DFT results

DFT (PBEsol) run on Er (Fm-3m, No. 225), +0.8% [001] uniaxial strain finished: average volume per atom = 30.4 Å³ per atom [lab value: unstrained Er (P63/mmc): volume 30.50 Å³/atom (43 K, diffraction)]
DFT (PBEsol) run on SrHfBi2Sb4 (P4/mmm), at 4 GPa finished: average volume per atom = 25.7 Å³ per atom
MACE-MPA-0 (machine-learned potential) run on Co7Cu (C2/m, No. 12) finished: average volume per atom = 11.0 Å³ per atom
DFT (PBEsol) run on ordered NiGe0.5Si0.5 (Pmc21, No. 26), -1% [010] uniaxial strain finished: average volume per atom = 12.4 Å³ per atom
DFT (PBE) run on Cd3Ga2O6 (R3m, No. 160), +3% [11-20] uniaxial strain finished: average volume per atom = 13.9 Å³ per atom
DFT-LDA run on NiCo2Al6 (P4/mmm), at 4 GPa finished: average volume per atom = 13.9 Å³ per atom
SevenNet-l3i5 (machine-learned potential) run on cubic KBH4 (F-43m), +1% uniaxial strain along [110] finished: average volume per atom = 12.6 Å³ per atom [lab value: unstrained KBH4 (P42/nmc): volume 12.01 Å³/atom (diffraction)]
DFT-LDA run on TiO2 (P3221), -0.75% biaxial strain in the (0001) plane finished: average volume per atom = 15.0 Å³ per atom [lab value: unstrained TiO2 (P42/mnm): volume 10.39 Å³/atom (300 K, diffraction)]
DFT (PBE) run on FePtPdNi (Pmmm, No. 47) finished: average volume per atom = 13.7 Å³ per atom
PET-OMAD-S (machine-learned potential) run on Ga2Al2SnO8 (C2/m), +2% uniaxial strain along [001] finished: average volume per atom = 11.1 Å³ per atom
PET-OMAD-S (machine-learned potential) run on WSiC2 (Cm, No. 8), -0.5% [100] uniaxial strain finished: average volume per atom = 11.5 Å³ per atom
r2SCAN meta-GGA run on ordered In0.5Al0.5N (P3m1, No. 156), -0.75% [0001] uniaxial strain finished: average volume per atom = 12.9 Å³ per atom
PET-MAD-S 1.6 (machine-learned potential) run on NbAsF (Cmmm, No. 65) finished: average volume per atom = 17.2 Å³ per atom
DFT (PBEsol) run on CuAu-ordered Ga2SbAs (P-4m2), +2.25% biaxial strain in the (100) plane finished: average volume per atom = 26.6 Å³ per atom
DFT (PBEsol) run on Mg4HfTiS8 (P2221, No. 17) finished: average volume per atom = 20.5 Å³ per atom
SevenNet-0 (machine-learned potential) run on AuSn2Sb2 (Aea2, No. 41), (001)-plane biaxial strain: +1% finished: average volume per atom = 27.0 Å³ per atom
DFT-LDA run on YCd2Ge2 (P-3m1, No. 164) finished: average volume per atom = 21.8 Å³ per atom
DFT (PBE) run on RuCo4Si10 (Immm, No. 71) finished: average volume per atom = 13.3 Å³ per atom
DFT (PBE) run on ordered RuGe0.5Si0.5 (P21, No. 4), +1.5% [010] uniaxial strain finished: average volume per atom = 14.0 Å³ per atom
PBE+D3(BJ) run on Sn4Se3S5 (Cm), +2.25% biaxial strain in the (001) plane finished: average volume per atom = 24.2 Å³ per atom
PBE+rVV10L run on zinc-blende SnC (F-43m, No. 216) finished: average volume per atom = 16.4 Å³ per atom
DFT (PBEsol) run on RbNaO (P4/nmm) finished: average volume per atom = 22.3 Å³ per atom
DFT (PBE) run on PbSnS2 (R-3m, No. 166) finished: average volume per atom = 25.9 Å³ per atom
r2SCAN meta-GGA run on SrBaHfTiO6 (P4/mmm, No. 123) finished: average volume per atom = 13.3 Å³ per atom